Formula	Space group	Case	measured	Method	Remark	Result
xenotime-type ScAsO₄	-	-	-	SevenNet-l3i5 (machine-learned potential)	-	formation energy -2.23 eV/atom
In₃AlGa₂Se₆	-	2D sheet	-	DFT (PBE)	doubtful	electron affinity 4.56 eV
Sn₂ZrTiO₆	No. 107	-	-	DFT (PBE)	doubtful: it includes the strain energy of another functional's geometry	formation energy -2.33 eV/atom
VSiC₂	No. 160	Fe_V, sublattice concentration 1/7	-	DFT (PBEsol)	-	density of states within about 0.4 eV of the Fermi level 0.466 states/eV per atom; spin polarisation near the Fermi level -15.14 %; net spin moment of the cell 1.897 μB; largest spin moment on one atom 1.863 μB
Ga₂AlN₃	No. 71	Cd_Ga, sublattice concentration 1/10	-	MACE-MPA-0 (machine-learned potential)	-	substitution energy 1.97 eV
(100)-oriented GaAl₄P₃As₂ surface	No. 44	film 5.9 angstroms in thickness	-	DFT (PBE)	-	electron affinity 5.03 eV
BPS2O2	C2	-	-	DFT-LDA	-	transverse speed of sound in a polycrystal 4.226 km/s; elastic Debye temperature 570.3 K
(0001)-oriented A7 Sb surface	-	film 14.7 angstroms in thickness	-	WC	doubtful: it includes the strain energy of another functional's geometry	surface energy 0.27 J/m2
MnTiO₃	No. 161	Bi_Ti, sublattice concentration 1/8	-	DFT (r2SCAN)	-	net spin moment of the cell 1 μB; largest spin moment on one atom 4.387 μB
ScGe2SbS5	P3m1	sheet, 2 layers	-	DFT-LDA	-	cleavage energy 0.42 J/m2
(100)-oriented CoCuGe₂ surface	No. 31	film 5.2 angstroms in thickness	-	vdW-DF2	-	work function 4.40 eV
Li2TaNbO6	R3	-	-	DFT (PBE)	-	volume 10.9 Å³/atom
(100)-oriented Fe₄Ni surface	No. 12	film 11.5 angstroms in thickness	-	DFT (PBEsol)	-	work function 4.25 eV
WMoSe₂Te₂	No. 8	2D sheet, layer number N = 1	-	DFT-LDA	-	electron affinity 3.89 eV
BaSrZrTiO6	I-4	-	-	rigid-ion Morse (force field)	doubtful	elastic Debye temperature 556.7 K
(010)-oriented TaNbO₅ surface	No. 11	film 5.7 angstroms in thickness	-	r2SCAN+D3(BJ)-ATM	-	surface energy 0.88 J/m2
TiGeSi2N4O2	P1	-	-	DFT (PBE)	doubtful: it includes the strain energy of another functional's geometry	formation energy -1.36 eV/atom
C15 NbCr₂	No. 227	V_Nb⁰, 24 atoms per supercell	-	DFT (PBEsol)	doubtful: the average over energy may be far from the value at the Fermi level itself, and can even change the other way	density of states within about 0.4 eV of the Fermi level 0.909 states/eV per atom
Hf₃Ti₃N₄O₆	No. 8	V_Hf⁰ (site 1 of 3), 48 atoms per supercell	-	DFT (PBEsol)	doubtful: the moment doesn't fit the electron count, so bands are partly filled on this k-mesh	theoretical widest gap near the Fermi level 1.426 eV; theoretical gap between filled and empty levels 0.000 eV
2H-WSSe	-	2D sheet, 2-layer stack	-	DFT-LDA	doubtful	ionization potential 4.62 eV
(100)-oriented Cu₃In₂AlO₆ surface	No. 12	film 10.1 angstroms in thickness	-	DFT (PBEsol)	-	ionization potential 5.01 eV
NbWS₄	No. 8	2D sheet, 2-layer stack	-	DFT (PBEsol)	-	work function 6.03 eV
NiAl	R-3m	-	-	DFT (PBEsol)	-	density of states within about 0.4 eV of the Fermi level 0.441 states/eV per atom
SiGe5N8	Pm	neutral N vacancy (site 2 of 8), 28-atom cell	-	DFT (PBEsol)	-	net spin moment of the cell 1 μB; largest spin moment on one atom 0.123 μB
W₂MoS₃Se₃	No. 8	2D sheet, 2-layer stack	-	HSE06@PBE	-	theoretical band gap 1.78 eV
ZrWC	No. 156	Hf_Zr, sublattice concentration 1/9	-	DFT (PBEsol)	doubtful: it includes the strain energy of another functional's geometry	substitution energy -0.22 eV
Cd₂SeTe	No. 156	Se_Te⁰, 36-atom supercell, elemental reference states	-	PET-MAD-S 1.6 (machine-learned potential)	-	formation energy -0.41 eV
4H-ZnS	-	Ga_Zn (site 1 of 2), sublattice concentration 1/16	-	DFT (r2SCAN)	-	lattice constant a 3.827 Å; lattice constant c 12.53 Å; mean distance from the doped site to its 4 nearest neighbours 2.436 Å; change in volume per atom 1.450 %
(100)-oriented Ga₂PAs surface	No. 31	film 3.9 angstroms in thickness	bulk Ga2PAs (alloy, F-43m): band gap 2.0 eV (300 K)	HSE06@PBE	-	theoretical band gap 2.38 eV
(101̄0)-oriented wurtzite HgTe surface	-	film 16.0 angstroms in thickness	-	PBE+D3(BJ)	doubtful: it includes the strain energy of another functional's geometry	surface energy 0.26 J/m2
α-MgSO₄	-	V_O⁰ (3-fold site), 36-atom supercell, elemental reference states	-	DFT (PBEsol)	-	formation energy 3.57 eV
(0001)-oriented Mo₃Sn surface	No. 194	film 4.7 angstroms in thickness	-	DFT (PBEsol)	-	density of states within about 0.2 eV of the Fermi level 0.799 states/eV per atom